PET-OMat-S (machine-learned potential) gives V3W4N7 [P3m1] (-0.8% uniaxial strain along [0001]) an energy relative to the unstrained cell of 1.068 meV/atom and a uniaxial stress, positive in tension of -4.614 GPa.
PET-OMAD-S (machine-learned potential) gives tetragonal BaC₂ a volume of 22 Å³/atom.
DFT (PBE) gives InBiSe [P3m1] (remark: doubtful: it includes the strain energy of another functional's geometry) a formation energy of -0.1 eV/atom.
MACE-MPA-0 (machine-learned potential) gives alpha′-Ag₃In [Pm3̄m] (+3% [001] uniaxial strain, lateral dimensions fixed) an energy relative to the unstrained cell of 4.297 meV/atom and a uniaxial stress, positive in tension of 2.339 GPa.
DFT (PBEsol) predicts that InAlP₂ [R3m] (with the lattice vectors of GaAlP₂) has a hole mass (harmonic mean over directions) of 0.290 m_e.
DFT (PBEsol) predicts that HfSi2Ge3 [Cm] has a density of states within about 0.4 eV of the Fermi level of 0.314 states/eV per atom.
EAM (force field) predicts that W2Mo [P-3m1] (+3% biaxial strain in the (0001) plane) has a lowest optical phonon at the zone centre (negative if imaginary) of 132.3 cm⁻¹.
TPSS predicts that TaNb3 [Pm-3n] (remark: doubtful) has a density of states within about 0.2 eV of the Fermi level of 1.264 states/eV per atom.
WC predicts that Ag2Ga [P-62m] (-0.5% biaxial strain in the (0001) plane) (remark: doubtful) has a density of states within about 0.2 eV of the Fermi level of 0.292 states/eV per atom.
PBE+D3(BJ) gives PbGePAs [R3m] (under 2 GPa pressure) (remark: doubtful: the gap is so narrow that the bands may be crossed or inverted) a computed band gap of 0.0 eV.
PET-OMAD-S (machine-learned potential) predicts that Ta2WTiSi4 [Pmm2] has a bulk modulus of 182 GPa.
GFN1-xTB (tight binding) predicts that Al₃Ga₃P₂As₄ [Cm] has a volume of 22 Å³/atom.
PET-OMat-S (machine-learned potential) predicts that CaMgTa₂N₄ [I4̄m2] has a volume of 11 Å³/atom.
rSCAN gives GeSiO₄ [Cmmm] (+2.4% [001] uniaxial strain, lateral dimensions fixed) a computed band gap of 3.4 eV.
SevenNet-l3i5 (machine-learned potential) gives TiTa₂NbC₄ [Cm] (-3% (010) biaxial strain) an energy relative to the unstrained cell of 38.09 meV/atom and a mean in-plane stress, positive in tension of -19.28 GPa.
DFT (PBE) gives PbTe [P6₃/mmc] a volume of 36 Å³/atom. Measurements on PbTe (Fm-3m) find a volume of 33.36 Å³/atom (120 K, diffraction).
PBE+D3(BJ) predicts that ScHS₂ [Cmc2₁] (+1% (010) biaxial strain) has a computed smallest direct gap of 1.718 eV.
DFT (PBEsol) predicts that a 2D slab of CdPb₅O₆ (-0.5% in-plane uniaxial strain perpendicular to the shortest lattice vector) has a transverse strain in the plane of 0.366 %.
DFT (PBE) gives fcc Pd a density of states within about 0.2 eV of the Fermi level of 2.250 states/eV per atom and a mean Fermi velocity of 2.679 10⁵ m/s.
PET-MAD-S 1.6+D3(BJ) (machine-learned potential) predicts that SbSI [P2₁/m] (-0.5% [100] uniaxial strain) has a uniaxial stress, positive in tension of -0.072 GPa.
DFT (PBEsol) gives Sb₃GaAs₄ [P3m1] (under 3 GPa pressure) a density of states within about 0.2 eV of the Fermi level of 0.339 states/eV per atom.
GFN1-xTB (tight binding) gives MoSSe [P6₃mc] (+0.8% (0001) biaxial strain) (remark: doubtful: it relaxed to a cell whose proportions differ from the given one's by over 8%) a volume of 19 Å³/atom.
DFT (PBEsol) gives Al₃P₂As [P3m1] ((0001) plane strained biaxially by -3.6%, remaining dimensions unchanged) a static dielectric constant of 10.
revPBE+D3 predicts that In₂GaSb₃ [I4̄m2] has an elastic constant C44 of 29.72 GPa, a Poisson's ratio (Hill average) of 0.285, a Vickers hardness (empirical estimate) of 3.444 GPa, a longitudinal speed of sound in a polycrystal of 3.737 km/s, a transverse speed of sound in a polycrystal of 2.049 km/s and an elastic Debye temperature of 210.2 K.
PBE+D3(BJ) predicts that ZrSn3S8 [C2/m] (-0.5% uniaxial strain along [010]) has a volume of 22 Å³/atom.
vdW-DF predicts that GeBi₄Te₇ [P3̄m1] has a computed band gap of 0.6 eV. Measurements on it find a band gap of 0.22 eV (0 K).
SevenNet-0 (machine-learned potential) gives NbTaCSi [R3m] a shear modulus (Hill average) of 64.38 GPa, a Young's modulus (Hill average) of 174.7 GPa, an elastic constant C11 of 272.8 GPa, an elastic constant C12 of 142.2 GPa, an elastic constant C13 of 180.0 GPa and an elastic constant C33 of 292.6 GPa.
SevenNet-0+D3(BJ) (machine-learned potential) predicts that Ga₂TeSe [P6̄m2] (-1.6% [112̄0] uniaxial strain) has an energy relative to the unstrained cell of 1.052 meV/atom and a uniaxial stress, positive in tension of -0.787 GPa.
HSE06@PBE gives rutile-type SiO₂ (+4.5% [001]/[110] shear strain) a computed smallest direct gap of 7.687 eV. In experiments on unstrained SiO2 (P42/mnm), the optical gap is 8.75 eV (single crystal, 290 K, optical absorption threshold).
PET-MAD-S 1.6 (machine-learned potential) predicts that SnGe₂N₄ [R3m] (remark: without LO-TO splitting) has a highest zone-center phonon of 877 cm-1.
DFT (PBEsol) predicts that CrMnPGe [Cm] (remark: doubtful) has a lattice constant a of 5.064 Å, a lattice constant b of 2.923 Å, a lattice constant c of 6.720 Å, a density of 7.030 g/cm³, a mean distance to the nearest neighbour of 2.319 Å and a β of the conventional cell of 90.21 °.
DFT (PBE) predicts that Ta₃S₄ [C2/m] has a shortest distance from Ta to its first shell of neighbours of 2.459 Å and a longest distance from Ta to its first shell of neighbours of 2.839 Å.